Calculated properties

BiI [Pm-3m] | LDA (VWN) | average electron speed at the Fermi level: 7.999 10⁵ m/s
SnGeSe4 [P-3m1] | LDA (remark: doubtful: it relaxed to a cell whose proportions differ from the given one's by over 8%; without LO-TO splitting) | highest Γ-point phonon frequency: 257 1/cm
bixbyite Al2O3 [Ia-3] | GGA-PBEsol | volume per atom: 9 Å3/atom [expt.: Al2O3 (R-3c): volume = 8.50 Å³/atom (diffraction)]
HfO2 [P21/c], lattice fixed to that of TiO2 | GGA-PBEsol | static k value: 14 [expt.: HfO2 (phase not stated): static permittivity = 25 (gate dielectric)]
ZnMgO2 [R-3m], +2.4% uniaxial strain parallel to [0001] | GW (G0W0 from PBE) | calculated minimum vertical band gap: 4.357 eV [expt.: ZnMgO2 (alloy, P63mc): band gap = 4.5 eV (film)]
Co4GeSi3 [Pm] | GGA-PBEsol | near-Fermi-level density of states (DOS, window half-width ≈ 0.2 eV): 0.603 states/eV per atom | spin polarization near the Fermi level: -13.40 % | max. atomic spin moment ms: 0.211 μ_B
MoWSn2S8 [Pmm2], -4.5% (100) biaxial strain, out-of-plane dimension fixed | r2SCAN+rVV10 (remark: doubtful: it includes the strain energy of another functional's geometry) | total energy per atom referenced to zero strain: -2.821 meV/atom
In4O4SeS [P-6m2], -1% isotropic strain within the (0001) plane | AM05 | total energy per atom referenced to zero strain: 1.899 meV/atom | ⟨σ∥⟩ (tension positive): -1.941 GPa